First-principles data

## V5FeC2 in Pmn2_1
HSE06 results
E_form: -0.18 eV atom⁻¹

## CdAl4As2P2S in Pm
MS0 results
remark: doubtful: it includes the strain energy of another functional's geometry
E_form: -0.72 eV atom⁻¹

## ZnPSeS2 in C2/m
r2SCAN+D3(BJ) results
E_form: -0.52 eV atom⁻¹

## HfFe5B2 in Immm
MACE-MPA-0 (machine-learned potential) results
E_form: -0.33 eV atom⁻¹

## ZnScAlSnN4 in Pm
LDA results
E_form: -1.14 eV atom⁻¹

## YZr3 in P6_3/mmc
PET-OMat-S (machine-learned potential) results
E_form: 0.06 eV atom⁻¹

## Nb2WMo2S10 in Cm, sheet, 1 layer
r2SCAN+D3(BJ)-ATM results
E_form: -1.07 eV atom⁻¹

## Ag6P2TeS7 in Pm
PBEsol results
E_form: -0.15 eV atom⁻¹

## V8Ni7Rh in Imm2
PET-OMat-S (machine-learned potential) results
E_form: -0.16 eV atom⁻¹

## Ca2V3O8 in C2/m
rMS-RPBEl results
remark: doubtful: it includes the strain energy of another functional's geometry
E_form: -2.54 eV atom⁻¹

## ScBN2 in P3m1
MACE-MPA-0 (machine-learned potential) results
E_form: -0.81 eV atom⁻¹

## NiGa2Al in Cmcm
PBEsol results
E_form: -0.32 eV atom⁻¹

## Ti2Ag in I4/mmm
SG4 results
remark: doubtful: it includes the strain energy of another functional's geometry
E_form: -0.07 eV atom⁻¹
experiment: formation enthalpy = -6.901 kJ/mol (powder, direct synthesis calorimetry)

## NaTlO2 in I4_1/amd
HSE06 results
E_form: -1.01 eV atom⁻¹

## Zr2TiCu in P4/mmm
r2SCAN+D3(BJ)-ATM results
E_form: -0.07 eV atom⁻¹

## Sr5Ta4O15 in P-3m1
PBEsol results
E_form: -3.13 eV atom⁻¹